DFT results

Task: estimate the r2SCAN result for Al4 Ir1 Lu2 Ni1 (#38).
Answer: lattice constant a 6.937 Å, lattice constant b 4.071 Å, lattice constant c 9.923 Å, density 8.401 g/cm³, mean distance to the nearest neighbour 2.551 Å and shortest distance from Ni to its first shell of neighbours 2.444 Å

Q: What does PBEsol give for Ti4Cu3 (I4/mmm)?
A: The volume is 14.3 Å³/atom.

Task: estimate the HSE06 result for NbMoAl6 (P4/mmm) (-4.5% uniaxial strain along [001]).
Answer: density of states within about 0.2 eV of the Fermi level 0.301 states/eV per atom, energy relative to the unstrained cell 27.86 meV/atom and uniaxial stress, positive in tension -12.70 GPa

Task: estimate the r2SCAN result for Ba3 Nb2 O9 Sr1 (#194) (under biaxial strain of +3% in the (0001) plane).
Answer: volume 17.2 Å³/atom
In the lab, unstrained Ba3 Nb2 O9 Sr1 (P63/mmc) shows a volume of 16.33 Å³/atom (diffraction).

Task: estimate the r2SCAN+rVV10 result for CoCuIn (I4mm) (at 8 GPa).
Answer: volume 13.0 Å³/atom

Task: estimate the WC result for Au2Ag6P (Immm).
Answer: density of states within about 0.2 eV of the Fermi level 0.308 states/eV per atom

Task: estimate the r2SCAN result for rock-salt chromium monocarbide (under biaxial strain of -3% in the (001) plane).
Answer: density of states within about 0.2 eV of the Fermi level 0.351 states/eV per atom, mean Fermi velocity 3.605 10⁵ m/s and largest spin moment on one atom 2.086 μB

Q: What does r2SCAN give for LaAu2Li2 (I4/mmm)?
A: The density of states within about 0.2 eV of the Fermi level is 0.454 states/eV per atom, the shear modulus (Hill average) is 19.57 GPa, the Young's modulus (Hill average) is 52.18 GPa, the elastic constant C11 is 74.23 GPa, the elastic constant C12 is 50.76 GPa and the elastic constant C13 is 37.37 GPa.

Task: estimate the optPBE-vdW result for ordered Cd0.25Hg0.5Zn0.25Te (#160).
Answer: density of states within about 0.2 eV of the Fermi level 0.510 states/eV per atom

Q: What does MACE-MPA-0 (machine-learned potential) give for Au2 Ti1 (#191) (remark: without LO-TO splitting)?
A: The highest zone-center phonon is 178 cm-1.

Task: estimate the HSE06 result for PbCO3 (lead(II) carbonate) (#59) (using the BaCO3 cell parameters).
Answer: electron effective mass 1.00 m_e

Q: What does r2SCAN+D4 give for C6H8B2O4 (P-1) (+1.2% biaxial strain in the (010) plane)?
A: The electron effective mass is 1.68 m_e.

Task: estimate the HSEsol result for Ag1 Al5 Ti4 (#123) (uniaxial strain ε = +2.4% along [001]).
Answer: density of states within about 0.2 eV of the Fermi level 0.402 states/eV per atom

Task: estimate the PBEsol result for CsCaI3 (caesium calcium iodide) (#63).
Answer: hole mass (harmonic mean over directions) 0.864 m_e

Task: estimate the PET-MAD-S 1.6 (machine-learned potential) result for Mo1 Rh4 (#139).
Answer: elastic constant C44 143.3 GPa, Poisson's ratio (Hill average) 0.273, longitudinal speed of sound in a polycrystal 5.783 km/s, transverse speed of sound in a polycrystal 3.230 km/s and elastic Debye temperature 443.5 K

Task: estimate the PBEsol result for Y2ZnHfO6 (C2/m).
Answer: volume 12.4 Å³/atom